DFT results

When AsPSnZn (I2$_{1}$2$_{1}$2$_{1}$) ([100] axis strained uniaxially by +2.4%) is calculated with GLLB-SC, the hole mass (harmonic mean over directions) is 0.115 m_e.
We ran DFT-r2SCAN on CaIn$_{2}$O$_{6}$Si (Cc) (at a pressure of 6 GPa) and found that its longest distance from O to its first shell of neighbours is 2.464 Å and its change in volume is -5.352 %.
We ran DFT (LDA) on Bi$_{2}$STe$_{2}$ (P2/m) and found that its volume is 30.1 Å³/atom. As measured, Bi2STe2 (R-3m) has a volume of 32.29 Å³/atom (diffraction).
When Fe$_{7}$Ta (Fm$\bar{3}$m) (lattice parameters set to TaPd$_{7}$ values) is calculated with DFT-r2SCAN, the mean distance to the nearest neighbour is 2.776 Å and the mean distance from the Fe site to its 12 nearest neighbours is 2.776 Å.
We ran DFT (LDA) on PbMoF6 (P312) and found that its volume is 15.3 Å³/atom.
We ran r2SCAN+D3(BJ) on As$_{2}$S$_{2}$Se (R$\bar{3}$m) (+1.5% (0001) biaxial strain) and found that its electron effective mass is 0.18 m_e.
We ran r2SCAN-L on Ag$_{2}$CeN$_{2}$ (P$\bar{3}$m1) (+2.4% (0001) biaxial strain) and found that its volume is 15.5 Å³/atom.
When ScAgMo2O8 (P-3m1) is calculated with DFT-PBEsol (remark: doubtful), the electron effective mass is 1.41 m_e.
When P$_{2}$Pt$_{5}$Y$_{2}$ (P4/mmm) is calculated with DFT-HSE06 (remark: doubtful), the density of states within about 0.2 eV of the Fermi level is 0.201 states/eV per atom.
We ran DFT-PBEsol on Co$_{4}$GeSc$_{5}$ (P4/mmm) and found that its density is 5.779 g/cm³, its mean distance to the nearest neighbour is 2.680 Å, its lattice constant a is 3.115 Å, its lattice constant c is 15.79 Å and its mean distance from the Ge site to its 12 nearest neighbours is 2.930 Å.
When C$_{2}$Ge$_{3}$Pb$_{5}$ (R3m) is calculated with WC, the density of states within about 0.2 eV of the Fermi level is 0.229 states/eV per atom.
We ran DFT-r2SCAN on Hg$_{2}$S$_{4}$Si (I$\bar{4}$2m) and found that its hole mass (harmonic mean over directions) is 0.738 m_e, its shear modulus (Hill average) is 14.09 GPa, its Young's modulus (Hill average) is 37.48 GPa, its elastic constant C11 is 46.24 GPa and its elastic constant C12 is 26.69 GPa.
When Cs$_{3}$F$_{6}$Rh (C2/m) (uniaxially strained by +2% along [010], zero transverse strain) is calculated with DFT-HSE06, the theoretical smallest direct gap is 4.656 eV.
We ran DFT-r2SCAN on LaRuSi$_{2}$ (Cmcm) and found that its density is 6.329 g/cm³, its mean distance to the nearest neighbour is 2.591 Å, its lattice constant a is 4.397 Å, its lattice constant b is 17.18 Å, its lattice constant c is 4.115 Å and its mean distance from the Ru site to its 5 nearest neighbours is 2.436 Å.
When Al$_{4}$CO$_{4}$ (Cmc2$_{1}$) (uniaxially strained by +1% along [100], zero transverse strain) is calculated with HSE06+BSE, the reflectance at 589 nm is 9.961 % and the refractive index at 589 nm is 1.922. Measurements on unstrained Al4CO4 (orthorhombic) find a refractive index of 2.01 (at 589 nm, greatest principal value).
We ran N12 on chalcopyrite ZnSiP2 (I-42d) (-1.6% biaxial strain in the (110) plane) and found that its volume is 18.0 Å³/atom.
We ran DFT-r2SCAN on BaCuBiS3 (P21/m) (+1.5% uniaxial strain along [010], other dimensions held) (remark: doubtful) and found that its hole mass (harmonic mean over directions) is 1.740 m_e.
We ran DFT-r2SCAN on AlCuO$_{4}$Si (I$\bar{4}$) and found that its lowest optical phonon at the zone centre (negative if imaginary) is 42.54 cm⁻¹.
We ran MACE-MPA-0 (machine-learned potential) on Fe$_{4}$MnNi$_{2}$Pd (Pmmm) and found that its formation energy is 0.02 eV/atom.
When antiperovskite OSnSr$_{3}$ (Pm$\bar{3}$m) (under +4.5% shear between [110] and [001]) is calculated with N12, the energy relative to the unstrained cell is 7.236 meV/atom and the shear stress is 1.938 GPa.
When MgNOSc (Pbcm) (at a pressure of 6 GPa) is calculated with DFT-HSE06, the theoretical smallest direct gap is 2.754 eV.
We ran DFT-r2SCAN on Cd4ZnHgSe6 (P1) and found that its formation energy is -0.67 eV/atom.
When Rb2Na2Pb4SbAs3 (Cm) (+1% biaxial strain in the (001) plane) is calculated with DFT-r2SCAN, the hole mass (harmonic mean over directions) is 0.413 m_e, the energy relative to the unstrained cell is 0.926 meV/atom and the mean in-plane stress, positive in tension is 0.436 GPa.
When CrNi$_{6}$Ti (Pmm2) is calculated with PET-OMat-S (machine-learned potential), the shear modulus (Hill average) is 88.46 GPa, the Young's modulus (Hill average) is 230.4 GPa, the highest zone-centre vibration of the computed cell is 289.5 cm⁻¹, the Poisson's ratio (Hill average) is 0.302, the longitudinal speed of sound in a polycrystal is 6.127 km/s and the transverse speed of sound in a polycrystal is 3.260 km/s.